Calculated properties

At the PBE+D3(BJ) level, a wurtzite aluminum monophosphide(10-10) slab (16.7 Å slab) shows an electron affinity of 3.87 eV.
At the SevenNet-l3i5 (machine-learned potential) level, Br on the Te site (site 4 of 5) in ZnCd5SeTe5 [P3m1] (1 out of 15) shows a substitution energy of -0.47 eV.
At the DFT-PBE level, N substituting for O in CdFeO2 [R-3m] (7.14% N) shows a lattice constant a of 3.164 Å, a lattice constant c of 16.40 Å, a mean distance from the doped site to its 6 nearest neighbours of 2.225 Å and a change in volume per atom of -0.132 %.
According to DFT-PBEsol, Ga on the Zn site (site 1 of 2) in 4H-zinc monosulfide (1 out of 16) (remark: doubtful: the moment doesn't fit the electron count, so bands are partly filled on this k-mesh) has a net spin moment of the cell of 0.667 μB and a largest spin moment on one atom of 0.138 μB.
According to PET-OMAD-S (machine-learned potential), WNbO4 [Cmmm] has a lowest optical phonon at the zone centre (negative if imaginary) of 127.7 cm⁻¹.
At the PET-MAD-S 1.6 (machine-learned potential) level, ordered PbS0.8Se0.2 [I4/mmm] (remark: without LO-TO splitting) shows a highest zone-center phonon of 223 cm-1.
At the DFT-PBEsol level, a neutral vacancy on the Ti sublattice in ordered Hf0.5Ti0.5Si2 [F222] (36-atom supercell, elemental reference states) shows a formation energy of 4.35 eV.
According to r²SCAN+rVV10, Al substituting for Fe (next to 2 Co, 4 Ni and 6 Pt) in Fe3CoPt5Ni3 [P2/m] (16.7% Al) has a density of states within about 0.4 eV of the Fermi level of 0.515 states/eV per atom, a spin polarisation near the Fermi level of -43.47 %, a net spin moment of the cell of 28.83 μB and a largest spin moment on one atom of 3.462 μB.
According to DFT-PBE, an ordered Sn0.5Ge0.5O2(100) slab [Pmn21] (9.3 Å slab) has a mean distance to the nearest neighbour of 1.912 Å, a distance between the film's outermost nuclei of 8.361 Å and a shortest distance between two atoms of 1.788 Å.
According to DFT (LDA), an atomically thin sheet of SnCuO2 [P4mm] (layer count 1) (remark: doubtful) has a density of states within about 0.2 eV of the Fermi level of 0.252 states/eV per atom.
At the DFT-r2SCAN level, TiTaNbAl9 [Fmm2] shows a density of states within about 0.4 eV of the Fermi level of 0.252 states/eV per atom.
At the HSEsol level, a Pb3SeTe2(10-10) slab [P-3m1] (15.5 Å slab) shows a computed smallest direct gap of 0.906 eV.
Experiment gives LiSiTaO5 (P21/c) a volume of 11.91 Å³/atom (diffraction). At the SevenNet-l3i5 (machine-learned potential) level, LiSiTaO5 [C2/c] shows a volume of 12.4 Å³/atom.
At the DFT-PBEsol level, a (010)-oriented slab of ordered W0.5Mo0.5Si2 (approximately 8 Å in thickness, {001}-oriented in the parent tetragonal frame, aluminum in place of the outermost silicon) shows a work function of 3.34 eV.
At the DFT-PBE level, L12 AuAg3 shows a volume of 17.8 Å³/atom.
According to PET-MAD-S 1.6 (machine-learned potential), a neutral Ga-on-Al antisite defect (next to 2 As and 2 Sb) in ordered Ga0.6Al0.4As0.2Sb0.8 [Imm2] (50-atom supercell, elemental reference states) has a formation energy of 0.18 eV.
According to DFT-PBEsol, an atomically thin sheet of Pt3S2Se4 has a lattice constant a of 3.640 Å, a lattice constant b of 18.93 Å, a mean distance to the nearest neighbour of 2.442 Å, a height between the outermost atoms of 2.631 Å and a mean distance from S to its 3 nearest neighbours of 2.392 Å.
According to WC, a VCrP2(010) slab [Imm2] (6.3 Å slab) has a work function of 4.81 eV.
According to r²SCAN+rVV10, Fe on the Ga site in zinc-blende gallium monoarsenide [F-43m] (1 out of 16) has a largest spin moment on one atom of 3.495 μB.
According to DFT-PBE, the (11-20) surface of Li2TaNbO6 [R-3] (7.8 Å film) has an ionization potential of 6.91 eV.
At the DFT-PBEsol level, S on the Ge site (site 3 of 3) in ordered Si0.5Ge0.5 [Imm2] (1 out of 15) shows a lattice constant a of 3.923 Å, a lattice constant b of 3.904 Å, a lattice constant c of 16.77 Å, a mean distance from the doped site to its 4 nearest neighbours of 2.487 Å and a change in volume per atom of -0.140 %.
As measured, WS2 (R3m) has an ionisation energy of 5.74 eV (film, 1 layer). At the PBE+D3(BJ) level, a sheet of WS2 [P63/mmc] (1 layer) shows an ionization potential of 5.69 eV.
In experiments on bulk Ga2O3 (α, corundum, R-3c), the band gap is 5.1 eV. According to DFT-PBEsol, an alpha-gallium sesquioxide(0001) slab [R-3c] (6.7 Å slab) has a computed band gap of 3.14 eV.
At the DFT-PBEsol level, the (110) surface of CoSbO4 [Imma] (8.4 Å film) shows an electron affinity of 5.09 eV.